PBEsol+SOC run on M'-gadolinium tantalate, Mo substituting for Ta (MoTa), 25% Mo substitution (remark: doubtful) finished: total magnetization of the cell = 28.81 μ_B, max. atomic spin moment m_s = 6.755 μ_B, maximum on-site orbital magnetic moment (absolute value) = 0.047 μ_B
optB88-vdW run on Hg7Se2Te5 (P1, no. 1), Sb substituting for Hg (SbHg) (site 5 of 7), 1 out of 14 (remark: doubtful: it includes the strain energy of another functional's geometry) finished: substitution energy = 0.8 eV
HSE06 run on Zr4TiC5 (R-3m, no. 166), neutral Ti on the Zr site (TiZr) (site 1 of 2), supercell size: 30 atoms finished: N(E) within ~0.4 eV of E_F = 0.111 states/eV per atom
r2SCAN+D3(BJ) run on (001) Ba2NbN3 surface (C2/c, no. 15), 19.7 Å thick film finished: electron affinity (EA) = 1.5 eV
HSE06+D3(BJ) run on HfZrSnS2Te3Se (Cm, no. 8) finished: formation enthalpy = -1.0 eV/atom
WC run on Na2RuF6 (P-31m), neutral Ru-on-Na antisite, 27-atom cell finished: N(E) within ~0.4 eV of E_F = 0.466 states/eV per atom, spin polarization P close to the Fermi level = -86.36 %, total magnetization of the cell = 5 μ_B, max. atomic spin moment m_s = 1.120 μ_B
HSE06 run on CaBi2O4 (C2/m), (110) surface, 13.3 Å film finished: electron affinity (EA) = 3.1 eV
PBEsol run on Mg3Pd4Sb (R-3m), neutral Mg vacancy (8-fold site), 32-atom cell finished: N(E) within ~0.4 eV of E_F = 0.350 states/eV per atom
PBEsol run on Fe2AlB2 (P4/mbm, no. 127) finished: calculated electronic band gap = 0.0 eV [expt.: Fe2AlB2 (Cmmm): band gap 0 eV (metallic, no gap)]
r²SCAN run on (101) TaCo4Al5 surface (P4/mmm, no. 123), 5.6 Å thick film finished: γ_surf = 2.9 J/m²
r2SCAN+D3(BJ) run on Ga2TeSe (P63mc, no. 186) finished: hole eff. mass (directional harmonic avg.) = 0.279 m_e
r²SCAN run on Mg2Au4Sn (C2/m, no. 12), Ga substituting for Au (GaAu) (next to 8 Au and 6 Mg), 1 out of 24 (remark: doubtful: it includes the strain energy of another functional's geometry) finished: substitution energy = -0.3 eV
PBEsol+D3(BJ) run on Sn4Sb3Te (Cmmm, no. 65), I substituting for Te (ITe), 1 out of 4 (remark: doubtful: it includes the strain energy of another functional's geometry) finished: substitution energy = -0.4 eV
WC run on (010) V6Mo2Mn surface (C2/m, no. 12), 4.3 Å thick film finished: N(E) within ~0.2 eV of E_F = 1.595 states/eV per atom
HSE06 run on (101) Nb4WSi3 surface (I4/mcm, no. 140), 4.5 Å thick film (remark: doubtful: it includes the strain energy of another functional's geometry) finished: γ_surf = 2.4 J/m²
LDA run on YRh2Ga2 (P4/nmm), (100) surface, 6.3 Å film finished: WF = 4.2 eV